DFT results

Q: What does r2SCAN give for ordered Zr₀.₂₅Ti₀.₇₅Si₀.₇₅Ge₀.₂₅ in Pm, no. 6?
A: The shortest Si nearest-neighbour distance is 2.392 Å and the maximum distance from Si to its first-shell neighbors is 2.918 Å.

Q: What does PET-OMat-S (machine-learned potential) give for Pt₃Fe in Cmcm, no. 63 (remark: not the ground state)?
A: The ΔE_f is -0.18 eV/atom.
In the lab, Pt3Fe (Pm-3m) shows a formation enthalpy of -82.6 kJ/mol (give or take 0.024).

Task: estimate the BEEF-vdW result for Bi₈AuAg in C222, no. 21.
Answer: refractive index n (λ = 589 nm) 2.607, refractive index n (λ = 193 nm) 0.694 and extinction coefficient at 193 nm 1.784

Q: What does r2SCAN give for BiNa₂RbFr₃As in P3m1, no. 156?
A: The crystallographic density D_x is 4.891 g/cm^3, the ⟨d_NN⟩ is 3.550 Å, the cell length a is 5.612 Å, the cell length c is 13.50 Å and the average nearest-neighbor distance at the 11-coordinate Fr site is 4.090 Å.

Task: estimate the r2SCAN result for BiCu₆SbSe₈ in Amm2, no. 38 (+2.4% (001) biaxial strain).
Answer: mean atomic volume 23.4 Å³ per atom

Q: What does r2SCAN give for Ti₃MoS₆Se₂ in C2/m, no. 12?
A: The average nearest-neighbor distance at the 6-coordinate Ti site is 2.456 Å.

Task: estimate the GW (G0W0 from r2SCAN) result for Al₇PAs₂Sb₄ in R3m, no. 160 (keeping the Ga₇PAs₂Sb₄ lattice).
Answer: calculated smallest valence-to-conduction band gap at the same k-point 1.380 eV

Q: What does HSE06+D3 give for C₁₂H₈AuN₅O₃ in C2, no. 5?
A: The calculated smallest valence-to-conduction band gap at the same k-point is 2.753 eV.

Q: What does HSE06 give for MoLi₂S₄ in Fd3̄m, no. 227?
A: The calculated smallest valence-to-conduction band gap at the same k-point is 1.618 eV and the hole effective mass m_h* harmonically averaged over directions is 0.630 m0.

Q: What does HSE06 give for Na₂SiMoN₄ in I4̄, no. 82 (+4.5% (001) biaxial strain)?
A: The (001) out-of-plane strain is -4.489 %.

Q: What does r2SCAN give for GaPd₆Ca₂ in C2/m, no. 12 ([100] axis strained uniaxially by +2%)?
A: The cell length a is 9.902 Å, the lattice constant b is 5.642 Å, the cell length c is 6.060 Å, the crystallographic density D_x is 8.010 g/cm^3, the ⟨d_NN⟩ is 2.582 Å and the shortest Pd nearest-neighbour distance is 2.462 Å.

Q: What does r2SCAN give for Pd2AuBi4 in R-3m (at 2 GPa)?
A: The ΔV/V is -2.193 %.

Q: What does PBEsol give for In₂AuAsS₂ in I4̄m2, no. 119?
A: The mean atomic volume is 25.1 Å³ per atom.

Task: estimate the r2SCAN+D3(BJ) result for PtCuF4 in Immm (+3% uniaxial strain along [100]).
Answer: magnetic moment per atom 0.11 μ_B/atom

Q: What does TASK give for Ga₂ZnGeO₆ in R3, no. 146?
A: The calculated band gap is 3.95 eV.

Q: What does PET-OMat-S+D3(BJ) (machine-learned potential) give for Hg8SeTe7 in Pmm2?
A: The mean atomic volume is 34.5 Å³ per atom.

Task: estimate the HSE06+D3 result for C₆H₂B₂Cl₂S₄ in P1̄, no. 2 (at 2 GPa).
Answer: calculated smallest valence-to-conduction band gap at the same k-point 3.753 eV

Q: What does PBEsol give for Zn₂MgO₃ in I4̄m2, no. 119 (+1% (110) biaxial strain)?
A: The calculated band gap is 1.32 eV.
In experiments on Zn2MgO3 (alloy, P63mc), the band gap is 3.99 eV (film, optical transmission).

Q: What does HSE06 give for PtSn₂HfS₈ in P3m1, no. 156 (ε_biax = +3.6% in the (0001) plane, all other strains zero)?
A: The calculated smallest valence-to-conduction band gap at the same k-point is 2.089 eV and the median ħω of optical transitions is 5.241 eV.

Q: What does r2SCAN give for Li3PSe4 in Pmn21?
A: The mean atomic volume is 23.2 Å³ per atom.

Q: What does r2SCAN give for Pb₄CaS₅ in I4/m, no. 87?
A: The absorption edge at α = 10 μm⁻¹ is 2.159 eV, the reflectance at 589 nm is 36.43 %, the refractive index n (λ = 589 nm) is 3.998, the extinction coefficient at 589 nm is 0.419, the refractive index n (λ = 193 nm) is 1.365 and the extinction coefficient at 193 nm is 1.819.

Task: estimate the HSE06 result for Hf5Co in Cmmm.
Answer: DOS within ~0.2 eV of E_F 0.608 states/eV per atom

Q: What does vdW-DF-C09 give for CoY₃Te in P2₁/m, no. 11 ([010], [100] shear strain component = +1.5%)?
A: The DOS within ~0.2 eV of E_F is 0.753 states/eV per atom.

Q: What does HSE06 give for AgAlSiS4 in I-4?
A: The mean atomic volume is 22.3 Å³ per atom.

Task: estimate the PBEsol result for Si3W2C2N3 in R3m (at 16 GPa).
Answer: mean atomic volume 8.5 Å³ per atom

Q: What does r2SCAN give for SnNiRe in F4̄3m, no. 216?
A: The min. optical phonon freq. at Γ (imag. as negative) is 148.1 1/cm.

Task: estimate the r2SCAN result for Sn₂Os in Fmmm, no. 69 (remark: doubtful: it includes the strain energy of another functional's geometry).
Answer: ΔE_f 0.18 eV/atom

Q: What does GFN1-xTB (tight binding) give for Mo₃SnS₂Se₆ in P6̄m2, no. 187 (remark: doubtful: it relaxed to a cell whose proportions differ from the given one's by over 8%)?
A: The calculated band gap is 0.11 eV.

Task: estimate the PBEsol result for AlYB₂O₆ in R3̄, no. 148.
Answer: calculated band gap 5.48 eV

Q: What does r2SCAN give for rock-salt ZnO in Fm-3m (-0.5% uniaxial strain along [111]) (remark: doubtful)?
A: The hole effective mass m_h* harmonically averaged over directions is 0.779 m0.
As measured, unstrained ZnO (P63mc) has a hole mass of 0.59 m_e (overall value).

Q: What does PET-MAD-S 1.6+D3(BJ) (machine-learned potential) give for C₉H₆FeO₈ in P1̄, no. 2 (at 1 GPa) (remark: without LO-TO splitting)?
A: The highest phonon wavenumber at q = 0 (without LO–TO splitting) is 3183 1/cm.

Task: estimate the rev-vdW-DF2 result for IrGa2 in Fm-3m (remark: doubtful: it includes the strain energy of another functional's geometry).
Answer: ΔE_f -0.29 eV/atom